When K2Mg2Si2O7 (space group P-31m) is calculated with G0W0+BSE, the RI at 589 nm (incl. excitons) is 1.689.
When rhombohedral AlLaO3 (space group R-3c, no. 167) (-1.6% uniaxial strain along [0001]) is calculated with HSE06+BSE, the RI at 589 nm (incl. excitons) is 2.148. In experiments on unstrained AlLaO3 (R-3c), the refractive index is 2 (single crystal, at 611 nm).
When Sc3GaO6 (space group P-3m1) is calculated with G0W0+BSE, the RI at 589 nm (incl. excitons) is 2.062.
When lithium niobate-type GeO3Zn (+1.8% shear strain between [1-100] and [11-20]) is calculated with HSE06+BSE, the RI at 589 nm (incl. excitons) is 2.078.
We ran HSE06+BSE on rhombohedral AlInN4Sc2 (space group R-3m, no. 166) (+1.5% biaxial strain in the (0001) plane) and found that its RI at 589 nm (incl. excitons) is 2.859.
We ran G0W0+BSE on LaScO3 (space group Imma) and found that its RI at 589 nm (incl. excitons) is 2.127. Experiment gives LaScO3 (Pnma) a refractive index of 2.11 (film, ellipsometry at 400 nm).
We ran HSE06+BSE on monoclinic AsN6PZn4 (space group Cm, no. 8) and found that its RI at 589 nm (incl. excitons) is 2.387.
We ran G0W0+BSE on B4 MgSe (-1% biaxial strain in the (0001) plane) and found that its RI at 589 nm (incl. excitons) is 2.210. Measurements on unstrained MgSe (rock salt, Fm-3m) find a refractive index of 2.44 (at 589 nm).
We ran HSE06+BSE on orthorhombic ordered Mg0.5Zn0.5O (space group Cmmm, no. 65) (+1% biaxial strain in the (001) plane) and found that its RI at 589 nm (incl. excitons) is 1.929.
We ran HSE06+BSE on rhombohedral HfO3Pb (space group R3m, no. 160) (-0.75% biaxial strain in the (0001) plane) and found that its RI at 589 nm (incl. excitons) is 2.566.
We ran HSE06+BSE on tetragonal AsB5N4 (space group I-4, no. 82) and found that its RI at 589 nm (incl. excitons) is 2.423.
We ran HSE06+BSE on monoclinic O4Pb3 (space group P21/c, no. 14) and found that its RI at 589 nm (incl. excitons) is 2.781. When O4Pb3 (phase not stated) is measured, the refractive index is 2.42 (powder, at 589 nm, pigment).
We ran HSE06+BSE on α-CdO4S (space group Pmn21, no. 31) and found that its RI at 589 nm (incl. excitons) is 1.812.
We ran HSE06+BSE on monoclinic CaO4Rb2Th (space group P2/m, no. 10) (+1.2% biaxial strain in the (010) plane) and found that its RI at 589 nm (incl. excitons) is 1.961.
We ran G0W0+BSE on orthorhombic Ba2CaS4Sr (space group Cmmm, no. 65) and found that its RI at 589 nm (incl. excitons) is 2.237.
When tetragonal Be3O4Zn (space group I-42m, no. 121) is calculated with HSE06+BSE, the RI at 589 nm (incl. excitons) is 1.810.